{"compound": "CaSi7P10", "space_group": "P1", "method": "DFT-r2SCAN", "volume per atom [Å³ per atom]": 20.3}
{"compound": "ZnTi₃C₂ MAX phase", "method": "DFT-PBEsol", "volume per atom [Å³ per atom]": 12.3}
{"compound": "alpha-GeSe", "space_group": "Pnma", "experimental value": "volume = 22.57 Å³/atom (diffraction)", "method": "HSE06+D3", "volume per atom [Å³ per atom]": 23.2}
{"compound": "orthorhombic BeIrRe", "space_group": "Ima2", "system": "spin-paired calculation", "method": "DFT-r2SCAN", "volume per atom [Å³ per atom]": 12.0}
{"compound": "Ca2Mg5Si8O22F2", "space_group": "C2/m", "experimental value": "volume = 11.51 Å³/atom (diffraction)", "method": "DFT-r2SCAN", "volume per atom [Å³ per atom]": 11.6}
{"compound": "La2PtGe3", "space_group": "P-3m1", "method": "DFT-r2SCAN", "volume per atom [Å³ per atom]": 23.2}
{"compound": "ZrTa2Se6", "space_group": "C2/m", "method": "r²SCAN+rVV10", "volume per atom [Å³ per atom]": 23.1}
{"compound": "tetragonal ZnNi₆Mn", "space_group": "P4/mmm", "method": "DFT-r2SCAN", "volume per atom [Å³ per atom]": 11.1}